When rock-salt AlN is calculated with PET-OMAD-S (machine-learned potential), the G_VRH is 221.6 GPa, the E_VRH is 514.4 GPa, the single-crystal elastic constant C11 is 441.3 GPa, the single-crystal elastic constant C12 is 158.5 GPa and the single-crystal elastic constant C44 is 299.4 GPa. When AlN (P63mc) is measured, the shear modulus is 130 GPa and the Young's modulus is 340 GPa (ceramic, 98% AlN).

When CsRbCl8 in Pc (+1.5% biaxial strain in the (100) plane, other dimensions held) is calculated with HSE06@PBE, the computed lowest direct bandgap is 3.882 eV.

When CoZrN2Cl in #22 (+1.2% equibiaxial strain in (001)) is calculated with PBEsol, the DOS near EF (about ±0.4 eV) is 0.571 states/eV per atom, the largest local magnetic moment (spin contribution) is 1.693 Bohr magnetons and the avg. in-plane stress (+ = tension) is 1.382 GPa.

We ran PBE+U on Gd4B2C3 in #55 and found that its length of lattice vector a is 6.586 Å, its cell length b is 12.83 Å and its length of lattice vector c is 3.882 Å.

When Y2InGaO6 in #146 (pressure: 8 GPa) is calculated with r2SCAN, the average electron effective mass is 0.38 m₀.

When cubic CdSe in #216 is calculated with r2SCAN, the bulk modulus B is 52 GPa. As measured, CdSe (P63mc) has a bulk modulus of 53 GPa.

When AgAl in R-3m is calculated with PBEsol, the volume per atom is 16.2 Å³/atom.

We ran PBEsol on YRu3SnSi in P-6m2 (+3.6% biaxial strain in the (0001) plane) and found that its magnetization M is 0.00 μB/atom.

When HfTi2O6 in #21 (pressure: 4 GPa) is calculated with PET-MAD-S 1.6 (machine-learned potential), the volume per atom is 20.1 Å³/atom.

When TaNbC2 in #166 (-1.5% equibiaxial strain in (0001)) is calculated with PBE, the lowest Γ-point phonon frequency excluding acoustic modes (imaginary reported as negative) is 99.33 1/cm.

When an ultrathin sheet of SnCuO2 (uniaxial strain of +4.5% in the sheet plane, transverse to the shortest primitive vector, no Poisson relaxation) is calculated with PBE (remark: doubtful), the WF is 5.20 eV.

When SrAlSiH in #156 is calculated with r2SCAN, the mass density is 3.118 g/cc, the mean nearest-neighbour (NN) spacing is 2.111 Å, the length of lattice vector a is 4.215 Å, the length of lattice vector c is 4.973 Å and the mean Si-site bond distance (CN = 3) is 2.478 Å. Experimentally, SrAlSiH (P3m1) has a = 4.214, c = 4.952 Å (powder).

We ran PBEsol on Sn3GeO8 in #3 and found that its computed E_gap is 1.24 eV.

We ran PBE on TiNb2CN2 in I4mm and found that its volume per atom is 10.6 Å³/atom.

When Sn2SrCaZr4O12 in #139 is calculated with LDA, the mass density is 5.535 g/cc, the mean nearest-neighbour (NN) spacing is 2.169 Å, the length of lattice vector a is 5.817 Å, the length of lattice vector c is 16.35 Å and the mean Zr-site bond distance (CN = 6) is 2.058 Å.

When CoCuSn2 in #164 (-1.6% equibiaxial strain in (11-20)) is calculated with optB86b-vdW, the volume per atom is 17.4 Å³/atom.